Calculated properties

DFT-PBEsol gives Heusler VMn2Al (Fm-3m) (remark: doubtful) a near-Fermi-level density of states (DOS, window half-width ≈ 0.2 eV) of 0.720 states/eV per atom, an average Fermi velocity of 2.239 10⁵ m/s, a spin polarization around the Fermi energy of -90.74 % and a maximum site-projected spin moment of 1.324 μ_B. In the lab, it shows an ordered moment of 1.5 μB (for Mn, give or take 0.3, by neutron diffraction).

DFT-PBE gives Pt6SiGe2 (P-6) a density of 15.94 g/cc, a nearest-neighbor distance averaged over all atoms of 2.487 Å, a cell parameter a of 6.721 Å, a lattice constant c of 3.579 Å, an average distance between Ge and its 9 nearest neighbours of 2.652 Å and an average distance between Si and its 9 nearest neighbours of 2.588 Å.

DFT-PBE predicts that a neutral gallium antisite on the arsenic site (GaAs) (next to 1 Al and 3 Ga) in Ga2AlAs3 (P3m1) (supercell size: 54 atoms) (remark: doubtful) has a total spin magnetic moment of the cell of 0.264 μ_B and a maximum site-projected spin moment of 0.028 μ_B.

BLYP gives RbSbO3 (Pm-3m) a computed energy band gap of 0.00 eV.

revPBE predicts that TiGeO4 (Cmmm) has a computed energy band gap of 1.35 eV.

PET-OMat-S (machine-learned potential) predicts that Zn3CdS4 (P-43m) has a bulk modulus K of 64 GPa.

DFT-PBEsol gives GeSiO4(110) (C222_1) (5.0 Å thick) a conduction band minimum below the vacuum level of 4.18 eV.

DFT (LDA) gives HfZr3TiN5 (Imm2) (remark: doubtful: it includes the strain energy of another functional's geometry) a mixing energy relative to HfZr4N5 and HfTi4N5 in the Immm structure of 23.14 meV atom⁻¹.